Calculated properties

[SevenNet-l3i5 (machine-learned potential)] Ti in P6/mmm, (10-10) surface, 18.5 Å film: surface energy σ = 1.63 J/m²; vs experiment: Ti (phase not stated): mean surface energy = 1.7 J/m² (high temperature, printed temperature unit doubtful)
[r2SCAN] CaPd2As2 in I4/mmm, (100) surface, 6.4 Å film (remark: doubtful): work function Φ = 4.00 eV
[HSE06@PBE] monoclinic B2AsN in No. 8: calculated electronic band gap = 2.82 eV
[MACE-MPA-0 (machine-learned potential)] ZrSnGe2O8 in P-1: isotropic shear modulus μ (Hill approximation) = 112.8 GPa, VRH Young's modulus = 287.1 GPa, highest zone-center phonon frequency of the computed cell = 709.1 cm⁻¹, Poisson's ratio (Voigt–Reuss–Hill average) = 0.273, longitudinal wave velocity of the polycrystalline aggregate = 7.493 km s⁻¹, transverse sound velocity vt of the polycrystalline aggregate = 4.188 km s⁻¹
[TPSS] 2H-SiC in No. 186, substitutional N impurity at the C site (N_C), 1 out of 18 (remark: doubtful): total spin magnetic moment of the cell = 0.246 μ_B, maximum local spin moment = 0.006 μ_B
[WC] trigonal GaAl2Sb3 in No. 156, (11-20) face, d_slab = 8.7 Å (remark: doubtful: it includes the strain energy of another functional's geometry): surface energy σ = 0.62 J/m²
[PBEsol] B2 VMn (remark: doubtful: it includes the strain energy of another functional's geometry): formation energy per atom = -0.31 eV per atom
[PBEsol] orthorhombic Co2PtNi in No. 47, neutral interstitial C atom (C_i), supercell of 32 atoms (remark: doubtful): total spin magnetic moment of the cell = 34.23 μ_B
[PBEsol] rock-salt AgCl in Fm-3m, (001) surface, 10.9 Å film: surface energy σ = 0.19 J/m²
[CHGNet 0.3.0 (machine-learned potential)] B2 YAu in Pm-3m: atomic volume = 23.6 Å3/atom; vs experiment: volume = 22.54 Å³/atom (diffraction)
[r2SCAN+rVV10] orthorhombic NbWMoReS8 in No. 25: average distance between Nb and its 6 nearest neighbours = 2.447 Å
[LDA] orthorhombic Li2Ga in No. 63, (010) face, d_slab = 14.0 Å: work function Φ = 3.68 eV